First-principles data

WSi7GeC7 (Cm, #8), long dopant–dopant distance
functional: r2SCAN+SOC
remark: doubtful: it includes the strain energy of another functional's geometry
interaction energy of the pair (negative for attraction): -1.155 eV

MgSc2Au4In (R-3m), (11-20) surface, 4.7 Å film
functional: DFT (PBEsol)
surface energy: 1.12 J/m2

RaAg2SnS4 (010) surface (I222, #23), t_film = 10.8 Å
functional: SCAN+rVV10
electron affinity: 4.09 eV

SrMo4W2S8 (P-1, #2)
functional: r2SCAN meta-GGA
density: 6.251 g/cm³

ordered In0.5Ga0.5P0.375As0.625 (Pm, #6), neutral antisite As on the In sublattice (AsIn) (site 4 of 4), 32-atom supercell
functional: r2SCAN meta-GGA
mean outward shift of the defect site's first shell of neighbours: -0.018 Å
largest shift of a host atom: 0.156 Å

NbCoAs (Pnma)
functional: vdW-DF2
density of states within about 0.4 eV of the Fermi level: 0.756 states/eV per atom

La2Au4GaSi3 (C222, #21), Al dopant on a Si site (AlSi) (4-fold site), on 1 of 9 sublattice sites
functional: r2SCAN meta-GGA
density of states within about 0.4 eV of the Fermi level: 0.327 states/eV per atom

LaYNb2O8 (I-4, #82)
functional: DFT (PBEsol)
calculated band gap: 3.95 eV

Zr2V3Pt (10-10) surface (P63/mmc, #194), t_film = 13.2 Å
functional: r2SCAN meta-GGA
density of states within about 0.2 eV of the Fermi level: 1.102 states/eV per atom

BaSrCuO3 (C2/c)
functional: MACE-MPA-0 (machine-learned potential)
shear modulus (Hill average): 46.37 GPa
Young's modulus (Hill average): 118.3 GPa
highest zone-centre vibration of the computed cell: 457.8 cm⁻¹
energy of mixing from Ba2CuO3 and Sr2CuO3 in the Immm structure: 26.69 meV/atom
Poisson's ratio (Hill average): 0.276
longitudinal speed of sound in a polycrystal: 5.118 km/s

TiTaAlN (P-6m2), (11-20) surface, 7.5 Å film
functional: DFT (PBEsol)
calculated band gap: 0.00 eV

Sc4PdNi3 (10-10) surface (R-3m, #166), t_film = 3.9 Å
functional: r2SCAN+rVV10
remark: doubtful: it includes the strain energy of another functional's geometry
surface energy: 1.74 J/m2

LiSnS2 (10-10) surface (R-3m, #166), t_film = 6.5 Å
functional: r2SCAN meta-GGA
mean distance to the nearest neighbour: 2.455 Å
distance between the film's outermost nuclei: 5.371 Å
shortest distance between two atoms: 2.342 Å

Fe8CoPt5Ni2 (C2/m, #12), middle one of the dopant pairs
functional: r2SCAN meta-GGA
shortest distance between the two Co atoms: 3.680 Å

Ta6Mo5Co (Immm, #71), neutral vacant Mo site (VMo) (site 3 of 3), 24-site supercell, all Δμ = 0 relative to the elemental phases
functional: r2SCAN+rVV10
formation energy: 3.06 eV

SnTe2 (11-20) surface (P-3m1, #164), t_film = 10.7 Å
functional: optPBE-vdW
density of states within about 0.2 eV of the Fermi level: 0.745 states/eV per atom

FeCo3 (100) surface (I4/mmm, #139), t_film = 3.5 Å
functional: PBEsol+DMFT
largest lasting moment of a d shell in the paramagnet: 2.620 μB
largest instantaneous moment of a d shell: 2.812 μB

ilmenite-type MgGeO3, W dopant on a Ge site (WGe), on 1 of 8 sublattice sites
functional: HSE06 hybrid DFT
calculated widest gap near the Fermi level: 3.460 eV
calculated gap between filled and empty levels: 1.736 eV
net spin moment of the cell: 2 μB
largest spin moment on one atom: 1.536 μB
observed: undoped MgGeO3 (Pbca): optical gap = 5.68 eV (polycrystal, 295 K, diffuse reflectance)

Cu2BiO4 (C2/c, #15), Pb dopant on a Bi site (PbBi), on 1 of 4 sublattice sites
functional: r2SCAN meta-GGA
substitution energy: 0.73 eV

Li3BrI2 (100) surface (Imm2, #44), t_film = 10.9 Å
functional: MGGAC
ionization potential: 7.25 eV

RhCo2NiAl4 (10-10) surface (R-3m, #166), t_film = 3.5 Å
functional: DFT-LDA
work function: 4.41 eV

Sc4Pd2CuGa (R-3m), Al substituting for Ga, 1 in 4
functional: r2SCAN meta-GGA
density of states within about 0.4 eV of the Fermi level: 0.610 states/eV per atom

Ga6AlCN6 (C2, #5), pair in the close arrangement
functional: DFT (PBEsol)
remark: doubtful
interaction energy of the pair (negative for attraction): -0.918 eV

Janus SnSSe (P3m1, #156)
functional: r2SCAN+D3(BJ)
calculated smallest direct gap: 1.764 eV